First-principles data

According to DFT-LDA, trigonal TaNbC (P-3m1) has an enthalpy of formation of -0.6 eV/atom.
According to PET-OMAD-S (machine-learned potential), monoclinic Ag3Cu3Sn2 (Pm) (biaxial ε∥ = +1.5%, (001) plane) has a volume per atom of 16 Å^3/atom.
According to r2SCAN+D3(BJ), monoclinic Sb2Te3 (C2/c) (remark: doubtful: it includes the strain energy of another functional's geometry) has a relative energy E_rel (reference: C2/m structure) of 92.33 meV atom⁻¹.
At the DFT (PBEsol) level, tetragonal CsKMgSe2 (P-4m2) shows a calculated density of 3.510 g/cc, a mean nearest-neighbour (NN) spacing of 2.977 Å, a lattice parameter a of 4.844 Å, a c-axis lattice parameter of 7.142 Å and an average distance from the Se site to its 2 nearest neighbors of 2.751 Å.
At the DFT (PBEsol) level, B2 TiPt (at a pressure of 9 GPa) shows a volume per atom of 15 Å^3/atom. Experiment gives TiPt (Pm-3m) at ambient pressure a volume of 16.26 Å³/atom (diffraction).
At the PET-MAD-S 1.6 (machine-learned potential) level, rhombohedral CaPbF4 (R-3m) (biaxial ε∥ = +2%, (0001) plane) shows a strain energy Es of 4.282 meV atom⁻¹ and a mean in-plane stress (negative in compression) of 2.181 GPa.
At the DFT (PBE) level, rhombohedral InGaAsSb (R3m) (constrained to the InGaPSb lattice) shows an average DOS within approximately ±0.2 eV of the Fermi level of 0.114 states/eV per atom.
At the HSE06 hybrid DFT level, CuBr-IV (ε_biax = +2.25% in the (001) plane, all other strains zero) (remark: doubtful: a control may not isolate what it is meant to, or may not be quite as described) shows a theoretical electronic band gap of 2.5 eV. As measured, unstrained CuBr (cubic, F-43m) has a band gap of 2.94 eV (300 K, direct).
According to DFT (PBE), orthorhombic MgZnBr4 (Cmmm) has a theoretical direct gap Eg,dir of 2.165 eV.
According to DFT (PBEsol), tetragonal TiMoAl6 (P4/mmm) (remark: doubtful: it includes the strain energy of another functional's geometry) has an enthalpy of formation of -0.4 eV/atom.
According to BKS (force field), tetragonal SiO2 (I4_1/amd) (remark: doubtful) has a relative energy E_rel (reference: I-42d structure) of -174.3 meV atom⁻¹.
At the GW (G0W0@PBE) level, polar orthorhombic HfO2 (Pca2_1) shows a theoretical direct gap Eg,dir of 6.183 eV. Measurements on HfO2 (monoclinic, P21/c) find a smallest direct gap of 5.61 eV (powder, 300 K, diffuse reflectance).
According to DFT-LDA, PbSrHf2O6 (P4/mmm) (at 12 GPa) has a volume per atom of 13 Å^3/atom.
According to PBE+D3(BJ), monoclinic TaMoAs2I2 (Cm) has a distance from molybdenum to the closest atom in its first coordination shell of 2.551 Å and a longest center-to-vertex distance in the Mo coordination polyhedron of 2.774 Å.
At the DFT-LDA level, hexagonal NbSSe (P-6m2) (-1.5% axial strain in the [0001] direction) (remark: doubtful) shows an average DOS within approximately ±0.4 eV of the Fermi level of 0.700 states/eV per atom.
According to PET-OMAD-S (machine-learned potential), hexagonal TlCN2 (P6_3/mmc) (remark: without LO-TO splitting) has a maximum zone-center phonon frequency (no LO-TO splitting) of 1928 cm^-1.